Computed values

* GeTe2 (germanium ditelluride) [No. 164]: PBEsol magnetic moment 0.00 μB/atom
* Pb3BiNiNb3O13 [Pc]: HSE06 calculated band gap 1.91 eV
* NiSi2 [Fm-3m]: r2SCAN volume 13.0 Å³/atom [measured: volume 13.17 Å³/atom (diffraction)]
* Zr4Mo3Re3Tc2 [P-6m2]: PBEsol magnetic moment 0.00 μB/atom
* Cd5Te4S [No. 160]: HSE06 calculated band gap 1.13 eV
* Ba10HgPtV6O24 [No. 147]: r²SCAN+U bulk modulus 61 GPa
* Zn3Ru8Te19 [No. 36]: r²SCAN+rVV10 density 8.29 g/cm³, energy above competing phases 58 meV/atom, cohesive energy 3.92 eV/atom
* Ba3IrN3 [No. 176], (10-10) facet: r2SCAN surface energy 0.54 J/m2
* AlGe2N4 [No. 122]: r2SCAN volume 11.4 Å³/atom
* GaSnSbO6 [No. 102], (201) facet: r2SCAN (remark: may be polar) surface energy 1.62 J/m2
* Mg2Mn2Al4Mo3O16 [No. 186], (10-10) facet: r2SCAN ionization potential 4.22 eV
* Cs2RbO [No. 164]: r2SCAN least plasma energy over polarisations 0.33 eV, ratio of the second-greatest to the greatest of the three principal plasma energies 1, share of sunlight that a flat surface absorbs 69 %, transmittance of daylight through a film 10 nm thick 82 %, plasmonic quality −ε1/ε2 at 633 nm 0.00, reflectance at 633 nm 27 %
* Rh2Ir [No. 194]: r2SCAN shear modulus 171 GPa, Young's modulus 434 GPa
* Ta2Mo2O11 [No. 2]: HSEsol (remark: without LO-TO splitting) highest zone-center phonon 1094 cm-1
* K4(O2)Cl2 [No. 139]: r²SCAN+rVV10 calculated band gap 2.02 eV
* Sc8Bi7Se [Fm-3m]: r2SCAN volume 26.3 Å³/atom
* RbK3Ta4O12 [No. 123]: r2SCAN electronic permittivity by r2SCAN 4.88
* NaSbSe2 [R-3m], (21-34) surface: r2SCAN surface energy 0.22 J/m2
* MgZn4InAlO8 [No. 160]: r2SCAN density-of-states mass of the electrons 0.31 mₑ, density-of-states mass of the holes 3.31 mₑ, electrons' least distance to the next band, among the states near their edge 0.78 eV, electron mass in the lightest direction 0.27 mₑ, electron mass in the heaviest direction 0.51 mₑ, distance from the electrons' edge to the other spin's 0.00 eV
* Tl2Ba2Bi2Mg11F34 [P-1], temperature: 300: Boltzmann equation in r²SCAN mean lattice thermal conductivity at 300 K by the Boltzmann equation in r2SCAN 1.23 W/(m K), lattice thermal conductivity in its worst direction at 300 K by the Boltzmann equation in r2SCAN 1.13 W/(m K), ratio of the best direction's lattice thermal conductivity to the worst's at 300 K by the Boltzmann equation in r2SCAN 1.15, mean width of the phonons, as a share of their frequency, in r2SCAN at 300 K 4.6 %, share of the lattice thermal conductivity that is tunnelling between modes at 300 K by the Boltzmann equation in r2SCAN 56.72 %
* MnTe (manganese(II) telluride) [No. 129]: r²SCAN+rVV10 bulk modulus 19 GPa [measured: MnTe (P63/mmc): bulk modulus 54 GPa]
* LiAgIn2Te4 [No. 17]: r2SCAN density 5.26 g/cm³, energy above competing phases 0 meV/atom, cohesive energy 2.87 eV/atom
* (OF2)(SF6) [P1]: HSE06+D3 calculated band gap 6.56 eV
* Lu3ZrN4 [C2/m]: r2SCAN spin polarisation of the current, negative for the minority spin 0.00 %, lowest plasma frequency of any direction 3.74 eV, highest plasma frequency of any direction 4.72 eV, resistivity times mean free path 20.8 10⁻¹⁶ Ω m², resistivity times mean free path, along the best axis 18.1 10⁻¹⁶ Ω m², resistivity times mean free path, along the worst axis 28.7 10⁻¹⁶ Ω m²
* YN [F-43m]: HSE06 calculated least direct gap 3.26 eV, calculated band gap with spin-orbit coupling 3.03 eV, density 4.71 g/cm³, energy above competing phases 287 meV/atom [measured: YN (Fm-3m): smallest direct gap 1.45 eV (powder, optical absorption edge), band gap 1.5 eV; YN (cubic, Fm-3m): density 5.9 g/cm³ (theoretical density)]
* Ta2O3N [No. 224]: PBEsol bulk modulus 312 GPa
* TmCuZnS3 [P-1]: HSE06 (remark: 4f levels left out) calculated least direct gap 2.94 eV, calculated band gap with spin-orbit coupling 2.90 eV
* Na5(CN2)2(N3) [No. 139], (301) facet: r2SCAN (remark: may be polar) surface energy 0.67 J/m2
* BaAu2GeS4 [No. 23]: r2SCAN electrons' distance to the next band at their edge 1.78 eV, holes' least distance to the next band, among the states near their edge 1.03 eV, hole mass in the lightest direction 0.37 mₑ, hole mass in the heaviest direction 1.75 mₑ, distance from the holes' edge to the other spin's 0.00 eV, holes' distance to the next band at their edge 1.14 eV
* Pt3Cu2In3 [No. 63], start: r²SCAN: G0W0 from r²SCAN lifetime of electrons at 2 eV by G0W0 12.1 fs, inelastic mean free path of electrons at 2 eV by G0W0 9.7 nm, lifetime of holes at 2 eV by G0W0 17.8 fs, inelastic mean free path of holes at 2 eV by G0W0 2.6 nm, inelastic mean free path of electrons at 5 eV by G0W0 2.7 nm
* Ac4IrCTeI [No. 156]: r2SCAN bulk modulus 46 GPa
* Sr3SnTe4 [No. 166]: r²SCAN+rVV10 density 5.15 g/cm³, energy above competing phases 32 meV/atom, cohesive energy 3.98 eV/atom